DFT results

According to r²SCAN, triclinic F6Rb3Zn (No. 2) (on the lattice of K3ZnF6) (remark: without LO-TO splitting) has a highest Γ-point phonon frequency of 500 cm^-1.

According to MS0, cubic Ag2AlF6Li (No. 225) has an atomic volume of 11.3 Å3/atom.

According to PBEsol, Sr4OSe3 (P4/mmm) has a Debye characteristic temperature from elastic data of 285.1 K.

At the PET-OMat-S (machine-learned potential) level, rhombohedral ordered HgSe0.2Te0.8 (No. 160) (remark: without LO-TO splitting) shows a highest Γ-point phonon frequency of 148 cm^-1.

According to TASK, Cs2LiInF6 (P-3m1) (+2.25% shear strain between [11-20] and [0001]) has a calculated energy band gap of 8.39 eV.

At the SevenNet-l3i5 (machine-learned potential) level, cubic dicopper antimonide (No. 225) shows an E_f of 0.15 eV per atom. In the lab, Cu2Sb (P4/nmm) shows a formation enthalpy of -12 kJ/mol (thermochemical compilation).

According to r²SCAN, monoclinic Na2S2Se2SiZn (No. 5) has an effective mass of electrons of 0.27 mₑ.

At the AK13 level, rhombohedral Cl6HgPb (No. 148) (remark: doubtful) shows an average high-frequency dielectric constant of 4.619 and a direction-averaged n(0) of 2.149.

At the PBEsol+D3(BJ) level, tetragonal ordered AlAs0.8Sb0.2 (No. 119) (+0.5% uniaxial strain along [001]) shows a calculated energy band gap of 1.09 eV.

According to TM, tetragonal BeCdGe2P4 (No. 82) has an E_f of -0.11 eV per atom.

According to SG4, orthorhombic AlAuTiZn (No. 47) has a lowest zone-center optical phonon frequency (negative if imaginary) of 100.6 cm^-1.

According to r2SCAN+rVV10, tetragonal H2Kr (No. 136) has an E_f of 0.02 eV per atom.